Simulation summary

We ran PBEsol+D3(BJ) on a neutral Zn vacancy (site 1 of 2) in HgZn3S4 in P-4m2 (under +1.2% of biaxial strain in the (001) plane (on the ordered crystal's own axes), 32-atom cell, from the pure elements) (remark: doubtful: it includes the strain energy of another functional's geometry) and found that its defect formation energy is 3.83 eV.

When the (010) surface of Ag2CuSn in P21/m (4.5 Å film) is calculated with PBEsol, the mean distance to the nearest neighbour is 2.707 Å, the distance between the film's outermost nuclei is 2.449 Å and the shortest distance between two atoms is 2.612 Å.

When CrPAs in C2/m is calculated with PBEsol, the shortest distance between two atoms is 2.263 Å.

When NbVN2 in Pmm2 is calculated with PBEsol, the energy of formation is -1.32 eV per atom.

We ran r2SCAN on Cs4BiNbBr4Cl8 in C2/m (remark: doubtful) and found that its mean electron mass is 3.47 electron masses.

When neutral antisite As on the In sublattice (AsIn) (next to 2 As and 2 Sb) in In2AlGaAs3Sb in Pm (32-atom host supercell, chemical potentials taken from the elemental phases) is calculated with PET-MAD-S 1.6+D3(BJ) (machine-learned potential), the defect formation energy is 1.33 eV.

We ran HSE06+D3(BJ) on the rock-salt scandium(III) nitride(001) surface (d_slab = 6.8 Å) and found that its calculated band gap is 1.20 eV. In the lab, bulk ScN (Fm-3m) shows a band gap of 0.9 eV.

We ran PBE+D3(BJ) on an isolated sheet of SnGeS2Se2 in Pm (3 ML) (remark: doubtful: the gap is so narrow that the bands may be crossed or inverted) and found that its calculated band gap is 0.08 eV.

We ran PBE on the CuInSSe(11-20) surface in P3m1 (d_slab = 6.0 Å) and found that its electron affinity is 4.63 eV.

We ran PBE+D3(BJ) on neutral antisite S on the In sublattice (SIn) in InS (indium(II) sulfide) in C2/m (36-atom simulation cell, +1% equibiaxial strain parallel to (001)) and found that its net spin moment of the cell is 0.936 μB and its largest spin moment on one atom is 0.164 μB.

When TlVO3 in Pbcm is calculated with PBEsol, the lattice constant a is 5.169 Å, the lattice constant b is 10.95 Å, the lattice constant c is 5.760 Å, the density is 6.177 g/cm³, the mean distance to the nearest neighbour is 1.906 Å and the shortest distance between two atoms is 1.638 Å. As measured, TlVO3 (Pbcm) has a = 5.16, b = 11.22, c = 5.73 Å (X-ray diffraction, on the paper's own axes) and a density of 6.09 g/cm³ (290 K).

When a neutral Si vacancy (site 2 of 4) in Ge2Si in P3m1 (36-atom cell) is calculated with PBE (remark: doubtful), the net spin moment of the cell is 0.274 μB and the largest spin moment on one atom is 0.013 μB.

We ran PBEsol on the (11-20) surface of YNaOS in P3m1 (6.4 Å film) and found that its calculated smallest direct gap is 2.788 eV.

We ran HSE06 on an isolated sheet of Sb4Se3Te3 in Pm (1-layer) (remark: doubtful) and found that its ionization potential is 5.70 eV.

We ran HSE06@PBE on the InGaAl2N4(11-20) surface in P3m1 (d_slab = 6.5 Å) and found that its ionization potential is 6.34 eV.

When the Al5As2Sb3(100) surface in I-4m2 (d_slab = 4.2 Å) is calculated with HSE06, the calculated smallest direct gap is 1.979 eV.

We ran PBE on the (11-20) surface of GaAlPSb in R3m (8.3 Å film) and found that its surface energy is 0.46 J/m².

When RhPd in P-6m2 is calculated with PBE, the density of states within about 0.4 eV of the Fermi level is 1.972 states/eV per atom.

We ran LDA on PdNiGeSi in Pmm2 and found that its density of states within about 0.4 eV of the Fermi level is 0.293 states/eV per atom.

We ran PBEsol on BaSr2Ti3O9 in P3m1 and found that its hole mass (harmonic mean over directions) is 1.129 m_e.

We ran WC on MgCd2SeTe2 in P3m1 and found that its calculated band gap is 0.79 eV.

We ran PBE on ferroelectric lithium metatantalate and found that its shear modulus (Hill average) is 84.48 GPa, its Young's modulus (Hill average) is 206.3 GPa, its elastic constant C11 is 223.3 GPa, its elastic constant C12 is 50.73 GPa, its elastic constant C13 is 77.56 GPa and its elastic constant C33 is 259.4 GPa. As measured, it has a shear modulus of 92.02 GPa (trigonal, 298 K, Hill average of measured adiabatic single-crystal elastic constants), a Young's modulus of 200 GPa (approximate value), a C11 of 233 GPa (298 K), a C12 of 47 GPa (single crystal, 298 K), a C13 of 80 GPa (single crystal, 298 K, constant field) and a C33 of 282.7 GPa (trigonal, single crystal, 293 K, ultrasonic).

When the GaAlPAs(11-20) surface in P3m1 (d_slab = 3.9 Å) is calculated with PBEsol, the electron affinity is 3.83 eV.

We ran r2SCAN on the InAl2BP4(11-20) surface in P3m1 (d_slab = 9.4 Å) and found that its ionization potential is 5.16 eV.

When a Hg-for-Al substitution (HgAl) (next to 8 Al and 4 Ta) in TaNbAl6 in P4/mmm (1/24 substitution) is calculated with PBE, the density of states within about 0.4 eV of the Fermi level is 0.204 states/eV per atom.

When the Fe5Ni(010) surface in Cmmm (d_slab = 7.8 Å) is calculated with PBEsol, the work function is 4.97 eV.

When an isolated sheet of CoNiBr4 in C2/m (2 ML) is calculated with HSEsol, the calculated band gap is 2.56 eV.

We ran PBEsol on the Ga3PAs2(100) surface in Imm2 (d_slab = 3.9 Å) and found that its surface energy is 0.60 J/m².

We ran PBEsol on NaSi (sodium monosilicide) in C2/c and found that its lattice constant a is 11.95 Å, its lattice constant b is 6.410 Å and its lattice constant c is 10.93 Å. Measurements on NaSi (C2/c) find a = 12.17, b = 6.55, c = 11.15 Å (powder XRD, on the paper's own axes).

When AlBN2 in Cm is calculated with PBE, the volume is 8.8 Å³ per atom.

We ran PBEsol on an As-for-Si substitution (AsSi) in Hf2Zr2Si4Se3S in Cm (1/16 substitution) (remark: doubtful: it includes the strain energy of another functional's geometry) and found that its substitution energy is 0.16 eV.

We ran PBE on BaNi2P2 in I4/mmm and found that its volume is 18.7 Å³ per atom.